DFT results

SOGGA run on fct CoPt, [100], [001] shear strain component = +1.12% finished: magnetization M = 1.08 μB/atom [experimental value: unstrained CoPt (P4/mmm): net moment = 1.2 μB/atom]
GGA-PBEsol run on MnGa2Se4 (space group I-4, tetragonal), uudd state finished: magnetization M = 0.00 μB/atom
HSE06 hybrid DFT run on Co2Al3 (space group P-3m1, trigonal) (remark: doubtful: it includes the strain energy of another functional's geometry) finished: E_form = -0.24 eV per atom
r2SCAN meta-GGA run on NbNi2Al (space group P4/mmm, tetragonal) (remark: doubtful) finished: average band velocity magnitude at EF = 4.522 10⁵ m/s
WC run on ordered Cd0.75Zn0.25S0.75Te0.25 (space group P3m1, trigonal) (remark: doubtful: it includes the strain energy of another functional's geometry) finished: E_form = -0.53 eV per atom
r2SCAN meta-GGA run on Lu2Cu2SrPbS6 (space group Amm2), -1.5% uniaxial strain along [100] finished: energy relative to the unstrained structure = 1.648 meV per atom, stress along the uniaxial loading direction (positive for tension) = -1.699 GPa
r2SCAN+rVV10 run on HfZrSeO5 (space group Pm, monoclinic) (remark: doubtful) finished: reciprocal of the direction-averaged inverse hole effective mass = 0.655 m0
GGA-PBEsol run on BaHg2P2 (space group P-3m1, trigonal) finished: average volume per atom = 24.9 Å³ per atom
r2SCAN meta-GGA run on ordered BeAg2Si0.5Ge0.5S4 (space group Amm2, orthorhombic) finished: electron band mass = 0.31 m0
HSE06 hybrid DFT run on ordered Cs0.5Rb1.5PBr5 (space group Pmm2, orthorhombic), at 0.5 GPa finished: computed Eg = 3.15 eV
PET-OMat-S (machine-learned potential) run on SrY4Ag5 (space group P4/mmm, tetragonal) finished: elastic constant C44 = 25.09 GPa, Poisson's ratio (Hill) = 0.307, vL (polycrystal) = 3.648 km s⁻¹, polycrystalline transverse sound velocity = 1.924 km s⁻¹, elastic Debye temperature θD = 218.1 K
WC run on V4Mo3Cu (space group P4/mmm, tetragonal) finished: DOS near EF (about ±0.2 eV) = 1.033 states/eV per atom
GGA-PBEsol run on ordered Nb0.75Ta0.25Ti (space group P4/mmm, tetragonal) finished: lowest q = 0 optical phonon frequency ν_opt (minus sign if imaginary) = 34.70 cm⁻¹
GGA-PBEsol run on TaAg5Zn4 (space group P4/mmm, tetragonal) finished: DOS near EF (about ±0.2 eV) = 0.374 states/eV per atom
r2SCAN meta-GGA run on ordered Hg0.25Cd0.75Se0.5Te0.5 (space group R3m, rhombohedral) finished: E_form = -0.53 eV per atom
MS2 run on Ba2TlPCl2 (space group P-6m2, hexagonal), biaxially strained by +1.5% in the (0001) plane finished: electron band mass = 0.44 m0
HSE06 hybrid DFT run on Cu2Ga4S6IBr (space group P1) finished: computed Eg (direct) = 2.241 eV
GGA-PBE run on Pr2Fe3CoSi4 (space group P4mm) finished: average volume per atom = 15.8 Å³ per atom
HSE06 hybrid DFT run on VIrRhCo (space group Pmmm, orthorhombic), at 2 GPa finished: DOS near EF (about ±0.2 eV) = 0.338 states/eV per atom, average band velocity magnitude at EF = 5.726 10⁵ m/s
rVV10 run on CSe2 (space group Pbcn, orthorhombic) finished: average volume per atom = 28.6 Å³ per atom
MACE-MPA-0 (machine-learned potential) run on V2W5 (space group C2/m, monoclinic) finished: average volume per atom = 15.4 Å³ per atom
HSE06 hybrid DFT run on AgCu2In4 (space group R-3m, rhombohedral) finished: average volume per atom = 21.2 Å³ per atom
GGA-PBEsol run on Ru9Ni (space group P-6m2, hexagonal) finished: average volume per atom = 13.1 Å³ per atom
GGA-PBEsol run on BaLa2O4 (space group Cmcm), -0.75% uniaxial strain along [100] finished: electron band mass = 0.74 m0